DFT results

Within DFT (r2SCAN), Ca₃PCl₃ perovskite is found to have a volume of 26.3 Å³/atom. When it is measured, the volume is 26.22 Å³/atom (diffraction).
Within hybrid DFT (HSE06), V₂Ni₂PtPd (space group Pmm2) is found to have a volume of 12.6 Å³/atom.
ordered PbSn₀.₅Si₀.₅As₂ (space group I4̄) was studied in hybrid DFT (HSE06), where its volume equals 27.5 Å³/atom.
Within PET-OMAD-S (machine-learned potential), Rb₂LiIrI₅Br (space group Cm) is found to have a volume of 36.8 Å³/atom.
Within PET-MAD-S 1.6 (machine-learned potential), AlBAsSb (space group Pmm2) is found to have a volume of 20.6 Å³/atom.
Within rVV10, TlCdFCl2 (space group P21/m) is found to have a volume of 24.7 Å³/atom.
MgHgZn2Se4 (space group I-42m) was studied in DFT (r2SCAN), where its volume equals 25.2 Å³/atom.
Au₅Cu (space group Pmmm) was studied in DFT (PBEsol), where its volume equals 16.1 Å³/atom.